Ba2FeTaO6 (Fm-3m)
functional: PBEsol+DMFT
remark: not the ground state
largest paramagnetic-state d-shell local moment at long times: 4.717 μ_B
maximum instantaneous local moment of a d shell: 4.743 μ_B

GeIBr2 (C2/m), at 4 GPa
functional: HSE06+D3
remark: without LO-TO splitting
highest-frequency Γ mode without LO–TO splitting: 337 cm^-1

Ca3PBr3 (Pm-3m), -1.5% uniaxial strain along [001]
functional: PBEsol
calculated band gap: 1.5 eV

Ti2Pt2Au2InAl (P-4m2)
functional: MACE-MPA-0 (machine-learned potential)
remark: without LO-TO splitting
highest-frequency Γ mode without LO–TO splitting: 264 cm^-1

Pb2Ge2STe3 (R3m), +3.6% biaxial strain in the (0001) plane
functional: PET-OMat-S (machine-learned potential)
energy relative to the unstrained structure: 13.07 meV per atom
mean in-plane stress σ∥ (positive = tensile): 1.909 GPa

SrCa3Cl8 (Pm-3m)
functional: r2SCAN
hole effective mass (harmonic mean over directions): 0.989 m_e

Au2CuSbSe4 (I-42m), at 2 GPa
functional: HSE06
calculated band gap: 0.0 eV

Co2PbGe2 (P-3m1)
functional: HSE06
calculated band gap: 0.0 eV

Ru (Cmcm)
functional: SevenNet-0 (machine-learned potential)
atomic volume: 14 Å³/atom
measured: Ru (P63/mmc): volume = 13.57 Å³/atom (diffraction)

Pt4SeS3 (I-42m)
functional: LDA
remark: doubtful: the cell and its end members may not have kept one structure
ΔE_mix vs. P42/mmc PtS and P42/mmc PtSe: 16.22 meV per atom

cubic BAs
functional: r2SCAN
average κL at 300 K: 1416 W/mK
orientation-averaged phonon thermal conductivity at 300 K for isotopically pure material: 1667 W/mK
measured: thermal conductivity = 1300 W/(m K) (zincblende, single crystal, 298 K)

ScZn3InO6 (R3m)
functional: MACE-MPA-0 (machine-learned potential)
K0: 129 GPa

MgHg6Te7 (R3m), -0.8% uniaxial strain along [0001]
functional: HISS
calculated band gap: 0.5 eV

Cd3Hg2STe4 (R3m)
functional: PBEsol
elastic modulus C44: 12.12 GPa
Voigt-Reuss-Hill Poisson ratio ν_VRH: 0.355
polycrystalline longitudinal sound velocity: 3.078 km s⁻¹
polycrystalline transverse sound velocity: 1.459 km s⁻¹
θD from the mean sound velocity: 153.4 K

In2AlGaB2As6 (P1), on the lattice of In2AlGaB2P6
functional: r2SCAN
⟨dNN⟩: 2.167 Å
As-site bond distance averaged over the first neighbor shell: 2.194 Å

Ti2Rh (Fd-3m)
functional: r2SCAN
remark: without LO-TO splitting
highest-frequency Γ mode without LO–TO splitting: 452 cm^-1